compound, symmetry, case, method, remark, result, observed
BaMgO2, P4/nmm, -, r²SCAN, -, volume 15 Å³ per atom, -
Nb2CoCu, I4/mmm, +1.5% uniaxial strain along [110], SG4, -, density of states within about 0.2 eV of the Fermi level 0.937 states/eV per atom, -
Pb2S3Sn2Te, Pmm2, -3.6% uniaxial strain along [100], HSE06, doubtful, computed band gap 0.2 eV, -
Al4AsPSb2, Cm, -1.5% uniaxial strain along [001], HSE06, -, longest distance from As to its first shell of neighbours 2.486 Å; mean transverse strain 0.382 %, -
PdV5, P4/mmm, -, PET-OMAD-S (machine-learned potential), without LO-TO splitting, top optical phonon 276 cm⁻¹, -
AlIn4P4Sb, Imm2, -, GGA-PBEsol, -, volume 26 Å³ per atom, -
Ag2CdSiTe4, C2, -, HSE06, -, computed band gap 1.4 eV, -
BGaIn2P4, I-42m, on the lattice of In2GaBAs4, PET-OMAD-S (machine-learned potential), -, shear modulus (Hill average) 36.71 GPa; Young's modulus (Hill average) 87.25 GPa; elastic constant C11 81.65 GPa; elastic constant C12 26.19 GPa; elastic constant C13 28.80 GPa; elastic constant C33 89.77 GPa, -
orthorhombic-I zirconium dioxide, -, -, GGA-PBEsol, -, volume 11 Å³ per atom, ZrO2 (P21/c): volume = 11.74 Å³/atom (diffraction)
CrB-type scandium monosilicide, -, at 4 GPa, r²SCAN, -, density of states within about 0.2 eV of the Fermi level 0.472 states/eV per atom; mean Fermi velocity 4.692 10⁵ m/s, -
GeSi13, Cm, -, GGA-PBEsol, -, hole mass (harmonic mean over directions) 0.210 m_e, -
AgAl3Eu, I4mm, -, GGA-PBEsol, -, energy of formation -0.4 eV per atom, -
Cl6Cs2FeLi, Fm-3m, -, r²SCAN, not the ground state, energy of formation -1.8 eV per atom, -
Hf4N4Zr, I4/m, -, PET-MAD-S 1.6 (machine-learned potential), -, shear modulus (Hill average) 135.8 GPa; Young's modulus (Hill average) 335.0 GPa; elastic constant C11 415.2 GPa; elastic constant C12 114.4 GPa; elastic constant C13 88.37 GPa; elastic constant C33 474.8 GPa, -
AlCdPt2, P4/mmm, -, MS-PBEl, -, computed band gap 0.0 eV, -
IrNi3Ru4, P2/m, -, HSE06, -, elastic Debye temperature 507.9 K, -
rock-salt cadmium(II) oxide, -, -, LDA, -, longitudinal speed of sound in a polycrystal 5.210 km/s; transverse speed of sound in a polycrystal 2.445 km/s; elastic Debye temperature 353.9 K, "Debye temperature = 255 K (NaCl structure, diffraction, divalent-ion scattering factors, X-ray Debye-Waller factors)"
Ga3Y, I4/mmm, -, SCAN, -, density of states within about 0.4 eV of the Fermi level 0.474 states/eV per atom, -
Ba4Se3, R-3m, -, r²SCAN, -, energy of formation -2.0 eV per atom, -
N3ScSn2, P-3m1, -, GGA-PBEsol, -, elastic constant C33 309.8 GPa; elastic constant C44 52.49 GPa; Poisson's ratio (Hill average) 0.313; longitudinal speed of sound in a polycrystal 6.094 km/s; transverse speed of sound in a polycrystal 3.177 km/s; elastic Debye temperature 449.4 K, -
NiRh8, I4/mmm, at 4 GPa, SevenNet-l3i5 (machine-learned potential), -, volume 14 Å³ per atom, -
HfTi2Te6, P-31m, P-31m order with 33% unlike pairs, rev-vdW-DF2, -, computed band gap 0.0 eV, -
CaN2Sn, Pmmn, -, PET-OMat-S (machine-learned potential), without LO-TO splitting, top optical phonon 699 cm⁻¹, -
VRe8, I4/mmm, -, LDA, -, energy of formation 0.2 eV per atom, -
Al8AsN2P4Sb, Fmm2, +4.5% uniaxial strain along [001], PET-OMat-S (machine-learned potential), -, "energy relative to the unstrained cell 7.958 meV/atom; uniaxial stress, positive in tension 3.084 GPa", -
Hg2Mg4S2Te3Se, Cm, -, PET-OMat-S+D3(BJ) (machine-learned potential), -, energy of formation -0.8 eV per atom, -
Cd12V, Im-3, -, PET-OMat-S (machine-learned potential), without LO-TO splitting, top optical phonon 161 cm⁻¹, -
Ca2HgI2O2, C2/m, on the lattice of Ca2HgO2Br2, MGGAC, -, mean electron mass 0.58 electron masses, -
La4PS2Ti, P2/m, -, r²SCAN, -, density 5.184 g/cm³; mean distance to the nearest neighbour 2.981 Å; lattice constant a 7.331 Å; lattice constant b 4.155 Å; lattice constant c 7.687 Å; β of the conventional cell 107.1 °, -
CrO (chromium monoxide), P42/mmc, -2.4% biaxial strain in the (001) plane, r²SCAN, doubtful, hole mass (harmonic mean over directions) 3.216 m_e, -
In3Pd4, R-3, +2.25% uniaxial strain along [1-100], r²SCAN, -, volume 17 Å³ per atom, -
MgHfTe2, P63/mmc, -, r²SCAN, -, elastic constant C33 123.8 GPa; elastic constant C44 48.49 GPa; Poisson's ratio (Hill average) 0.275; longitudinal speed of sound in a polycrystal 3.980 km/s; transverse speed of sound in a polycrystal 2.217 km/s; elastic Debye temperature 251.9 K, -